DFT results

Formula & Symmetry & Case & Method & Remark & Result & measured \\
\hline
1T-HfS2 & P-3m1 & sheet, 4 layers & PBE+D3(BJ) & - & mean electron mass 0.44 m_e & - \\
tetragonal intermetallic YPtCd (110) surface & I4mm & film thickness 10.3 Å & PBEsol & - & work function 3.8 eV & - \\
ZrO2 & Pca21 & (100) surface, 5.3 Å film & rigid-ion Morse (force field) & doubtful: the cells may differ in a second way, such as a distortion that only some of them made, so their differences needn't come from the stated change & surface energy 2.4 J/m2 & ZrO2 (phase not stated): mean surface energy = 0.6 J/m² \\
wurtzite GaP & - & - & PBE & - & computed smallest direct gap 1.505 eV & GaP (wurtzite, P63mc): band gap = 2.13 eV (nanostructure, 4 K) \\
tetragonal intermetallic RuCoNiCu (100) surface & I-4m2 & film thickness 5.3 Å & PBE & - & density of states within about 0.2 eV of the Fermi level 1.809 states/eV per atom & - \\
trigonal intermetallic Hf3ZrMn8 & P3m1 & - & PBEsol & doubtful: a missing or small moment may come from starting with too little spin, or none & density of states within about 0.4 eV of the Fermi level 1.337 states/eV per atom & - \\
monoclinic Mg2SiGeO6 & Cm & - & PBEsol & - & density 3.886 g/cm³; mean distance to the nearest neighbour 1.754 Å; lattice constant a 12.63 Å; lattice constant b 2.966 Å; lattice constant c 5.697 Å; β of the conventional cell 100.9 ° & - \\
monoclinic Mo4S3Te4Se & Pm & - & rev-vdW-DF2 & - & mean distance from Te to its 3 nearest neighbours 2.721 Å; mean distance from Se to its 3 nearest neighbours 2.555 Å & - \\